Computed values

* cubic NO2 (Im-3): HSE06+D3 (remark: doubtful: two programs disagree under rVV10) mean atomic volume 13.4 A^3/atom [expt.: volume = 12.94 Å³/atom (100 K, diffraction)]
* cubic CuBaF3 (Pm-3m): DFT (LDA) D(E) averaged from about 0.2 eV below to about 0.2 eV above E_F 0.239 states/eV per atom
* tetragonal Ag2LiAsSe4 (I-4): hybrid DFT (HSE06) enthalpy of formation -0.38 eV atom⁻¹
* orthorhombic Ba3La (Cmmm), in the Ba3Sr lattice: hybrid DFT (HSE06) D(E) averaged from about 0.2 eV below to about 0.2 eV above E_F 1.272 states/eV per atom, mean Fermi speed 2.225 10⁵ m/s
* orthorhombic La3In2 (Immm): DFT-PBEsol mean atomic volume 30.6 A^3/atom
* trigonal CsLiTeCl6 (P312): PET-MAD-S 1.6 (machine-learned potential) enthalpy of formation -1.42 eV atom⁻¹
* trigonal HfTiOS (P-3m1): hybrid DFT (HSE06) (remark: doubtful: it includes the strain energy of another functional's geometry) enthalpy of formation -1.76 eV atom⁻¹
* triclinic In2AuAlSb2P2 (P1): PET-OMat-S (machine-learned potential) lowest zone-center optical phonon frequency (negative if imaginary) 40.46 cm^-1
* orthorhombic RuNiAl2 (Cmmm): DFT (r2SCAN) resistivity ρ at 300 K 6.8 micro-ohm cm
* monoclinic BaSn2Te3 (C2/c): DFT (r2SCAN) ⟨d_NN⟩ (Te site, 2-fold coordination) 2.934 angstrom
* ε-Ag3Sn (Pmmn), -1% biaxial strain in the (001) plane: DFT-PBEsol computed energy band gap 0.00 eV [expt.: unstrained Ag3Sn (Pmmn): band gap = 0 eV (a metal, no gap)]
* rhombohedral HgSnCl6 (R-3): DFT-PBEsol enthalpy of formation -0.82 eV atom⁻¹
* monoclinic HgPb2Sn3Te6 (C2/m): DFT-PBEsol D(E) averaged from about 0.4 eV below to about 0.4 eV above E_F 0.309 states/eV per atom
* rhombohedral La2BCl (R-3m): MACE-MPA-0 (machine-learned potential) lowest zone-center optical phonon frequency (negative if imaginary) 79.07 cm^-1
* monoclinic La3CuO6 (P2/m): hybrid DFT (HSE06) computed energy band gap 2.28 eV
* monoclinic Ag3CuIn2 (Pm): DFT-PBEsol mean atomic volume 17.4 A^3/atom
* trigonal SrFe2O6 (P-31m): mBJ (remark: not the ground state) maximum atom-resolved spin moment 2.072 Bohr magnetons
* ZrTiZn10 (C2/m): DFT (LDA) (remark: doubtful: it includes the strain energy of another functional's geometry) mixing energy relative to TiZn5 and ZrZn5 in the Cmmm structure 6.555 meV per atom
* monoclinic ordered Mg0.25Zn0.75S0.5Se0.5 (Pm): HISS computed energy band gap 3.42 eV
* hexagonal BCl3 (P63/m), external pressure of 2 GPa: PBEsol+D3 (remark: without LO-TO splitting) maximum zone-center phonon frequency (no LO-TO splitting) 939 cm^-1
* orthorhombic Ti3Mn (Immm), external pressure of 6 GPa: DFT (LDA) D(E) averaged from about 0.2 eV below to about 0.2 eV above E_F 0.992 states/eV per atom, mean Fermi speed 2.897 10⁵ m/s
* monoclinic Cd2ZnSeSTe (C2): DFT-PBEsol longitudinal wave velocity of the polycrystalline aggregate 3.800 km/s, transverse acoustic velocity v_T in polycrystalline form 1.847 km/s, Debye temperature derived from elastic moduli 206.5 K
* orthorhombic NaS (Cmce): DFT-PBEsol (remark: without LO-TO splitting) maximum zone-center phonon frequency (no LO-TO splitting) 454 cm^-1 [expt.: NaS (P63/mmc): highest zone-centre phonon = 450 cm⁻¹ (powder, Raman)]
* hexagonal ZrAuIn (P-6m2): DFT (r2SCAN) (remark: doubtful: the cell's symmetry or starting geometry may have kept it from a lower structure) cell length a 4.696 angstrom, lattice constant c 3.197 angstrom, ⟨d_NN⟩ (In site, 3-fold coordination) 2.711 angstrom